{"formula": "tetragonal AlCo2Si", "sg": "P4/mmm, No. 123", "xc": "HSE12s", "remark": "without LO-TO splitting", "top optical phonon [cm-1]": 375}
{"formula": "monoclinic Zr3HfSc", "sg": "Cm, No. 8", "xc": "PET-OMAD-S (machine-learned potential)", "transverse speed of sound in a polycrystal [km/s]": 1.852, "elastic Debye temperature [K]": 221.3}
{"formula": "monoclinic ordered Cd0.25Hg0.5Zn0.25Te0.5S0.5", "sg": "Cm, No. 8", "xc": "r2SCAN meta-GGA", "volume [Å³/atom]": 29}
{"formula": "cubic AlIrHfMg", "sg": "F-43m, No. 216", "xc": "HSE06 hybrid DFT", "energy of formation [eV/atom]": -0.8}
{"formula": "trigonal NbSi3C4", "sg": "P3m1, No. 156", "xc": "HSE06 hybrid DFT", "density of states within about 0.2 eV of the Fermi level [states/eV per atom]": 0.265}
{"formula": "osbornite (titanium(III) nitride)", "xc": "MEAM (force field)", "volume [Å³/atom]": 10, "measured": "volume 9.51 Å³/atom (diffraction)"}
{"formula": "trigonal Eu2O2Se", "sg": "P-3m1, No. 164", "case": "-3% [11-20] uniaxial strain", "xc": "DFT (PBEsol)", "lattice constant a [Å]": 3.877, "lattice constant c [Å]": 6.990, "density [g/cm³]": 7.744, "mean distance to the nearest neighbour [Å]": 2.421, "shortest distance from Eu to its first shell of neighbours [Å]": 2.277, "longest distance from Eu to its first shell of neighbours [Å]": 2.337, "measured": "unstrained Eu2O2Se (P-3m1): a = 3.902 Å (single crystal, 100 K, single-crystal X-ray diffraction)"}
{"formula": "rhombohedral HfMnO3", "sg": "R-3, No. 148", "xc": "SCAN", "net moment [μB/atom]": 0.0}
{"formula": "hexagonal SnPtY", "sg": "P63mc, No. 186", "xc": "SevenNet-l3i5 (machine-learned potential)", "volume [Å³/atom]": 23}
{"formula": "rhombohedral ordered Mg0.25Hg0.75Se0.25Te0.75", "sg": "R3m, No. 160", "xc": "SOGGA", "lowest optical phonon at the zone centre (negative if imaginary) [cm⁻¹]": 16.08}
{"formula": "rhombohedral In2YNaCl6", "sg": "R3, No. 146", "xc": "PET-MAD-S 1.6 (machine-learned potential)", "energy of formation [eV/atom]": -1.9}
{"formula": "monoclinic CuAuRb2Se2", "sg": "C2/m, No. 12", "xc": "DFT (PBEsol)", "static permittivity": 9}
{"formula": "Au2CrO2", "sg": "P-3m1", "case": "on the lattice of Ag2CrO2", "xc": "PBEsol+U", "spin polarisation near the Fermi level [%]": 80.54, "largest spin moment on one atom [μB]": 2.824}
{"formula": "rhombohedral WMoO3", "sg": "R3c, No. 161", "xc": "DFT (PBEsol)", "energy of formation [eV/atom]": -1.7}
{"formula": "cubic Cu3Ge (tricopper germanide)", "sg": "Pm-3m, No. 221", "xc": "vdW-DF3-opt2", "density of states within about 0.2 eV of the Fermi level [states/eV per atom]": 0.319, "mean Fermi velocity [10⁵ m/s]": 9.724}
{"formula": "monoclinic ZnBa2O2I2", "sg": "C2/m, No. 12", "xc": "DFT (PBEsol)", "bulk modulus [GPa]": 34}
{"formula": "KH2PO3S", "sg": "Cm", "xc": "HSE06 hybrid DFT", "energy of formation [eV/atom]": -1.6}
{"formula": "Cd2YSi2", "sg": "I4/mmm", "xc": "DFT (PBEsol)", "density of states within about 0.2 eV of the Fermi level [states/eV per atom]": 0.278, "Drude plasma energy (mean over directions) [eV]": 5.509, "Drude plasma energy (in the basal plane) [eV]": 5.026, "Drude plasma energy (along c) [eV]": 6.366, "resistivity times mean free path, ρλ (mean over directions) [10⁻¹⁶ Ω m²]": 14.45, "resistivity times mean free path, ρλ (in the basal plane) [10⁻¹⁶ Ω m²]": 16.65}
{"formula": "tetragonal Pb2MgS2Se", "sg": "I4/mmm, No. 139", "xc": "DFT (PBEsol)", "remark": "without LO-TO splitting", "top optical phonon [cm-1]": 266}
{"formula": "orthorhombic MoCr2Nb2Ta", "sg": "Cmmm, No. 65", "case": "ε_biax = -1.2% in the (010) plane", "xc": "CHGNet 0.3.0 (machine-learned potential)", "volume [Å³/atom]": 16}
{"formula": "orthorhombic In3SbSeS", "sg": "Cmcm, No. 63", "xc": "HISS+SOC", "volume [Å³/atom]": 25}
{"formula": "triclinic CaGe2O5", "sg": "P-1, No. 2", "xc": "HSE06 hybrid DFT", "volume [Å³/atom]": 11, "measured": "volume 11.35 Å³/atom (diffraction)"}
{"formula": "monoclinic InAuPd4", "sg": "C2/m, No. 12", "case": "at a pressure of 9 GPa", "xc": "DFT (PBEsol)", "remark": "without LO-TO splitting", "top optical phonon [cm-1]": 226}
{"formula": "CoPtSi4", "sg": "P4/mmm", "xc": "DFT (PBEsol)", "volume [Å³/atom]": 14}